When Zn2SeTe (space group P3m1) is calculated with PBE+D3(BJ), the mean atomic volume is 25.3 A^3/atom.
When barium titanium tin oxide (Ba3Ti2SnO9) (space group Cmmm) (at 10 GPa) is calculated with r2SCAN meta-GGA, the mean atomic volume is 12.6 A^3/atom.
When inverse perovskite Ba3PbO (biaxially strained by -2.4% in the (001) plane) is calculated with RPBE, the mean atomic volume is 34.3 A^3/atom. As measured, unstrained Ba3PbO (Pm-3m) has a volume of 32.54 Å³/atom (diffraction).
When MgZn3S2Se2 (space group P3m1) is calculated with PBE+D3, the mean atomic volume is 21.8 A^3/atom.
When tantalum niobium carbide (TaNbC) (space group P3m1) is calculated with RPBE, the mean atomic volume is 14.3 A^3/atom.
We ran SevenNet-0 (machine-learned potential) on indium gallium aluminum nitride (In3Ga2Al3N8) (space group P3m1) (ε_[11-20] = +1.2%, uniaxial) and found that its mean atomic volume is 12.9 A^3/atom.
When barium lead zirconium oxide (BaPbZr2O6) (space group Pmm2) (ε_[001] = -1.5%, uniaxial) is calculated with vdW-DF, the mean atomic volume is 15.5 A^3/atom.
We ran SevenNet-l3i5 (machine-learned potential) on alpha-PbO2-type GeO2 (space group Pbcn) and found that its mean atomic volume is 9.5 A^3/atom. As measured, GeO2 (P42/mnm) has a volume of 9.26 Å³/atom (diffraction).
When Ti8CN7 (space group Cmmm) (+2% biaxial strain in the (001) plane) is calculated with r2SCAN meta-GGA, the mean atomic volume is 9.9 A^3/atom.
When strontium germanide (SrGe2) (space group I4/mmm) is calculated with optB88-vdW, the mean atomic volume is 29.6 A^3/atom. When SrGe2 (P-3m1) is measured, the volume is 25.11 Å³/atom (diffraction).
We ran optB88-vdW on CsCl-type AlRh and found that its mean atomic volume is 13.5 A^3/atom.
When Pb2OF2 (space group C2/m) is calculated with r2SCAN+rVV10, the mean atomic volume is 19.5 A^3/atom. When Pb2OF2 (P42/nmc) is measured, the volume is 19.02 Å³/atom (diffraction).
When PbSnSSe (space group Pmm2) (biaxially strained by -1.5% in the (001) plane) is calculated with DFT (PBE), the mean atomic volume is 27.7 A^3/atom.
We ran WC on lithium lead hafnium selenide (Li2PbHfSe4) (space group Pmm2) (at 3 GPa) and found that its mean atomic volume is 21.3 A^3/atom.
We ran PET-OMAD-S (machine-learned potential) on intermetallic Nb2Mo (space group Fmmm) and found that its mean atomic volume is 16.7 A^3/atom.
We ran DFT-LDA on 4H-SiC (biaxially strained by +1.5% in the (0001) plane) and found that its mean atomic volume is 10.5 A^3/atom. In the lab, unstrained SiC (27-layer polytype, R3m) shows a volume of 10.34 Å³/atom (diffraction).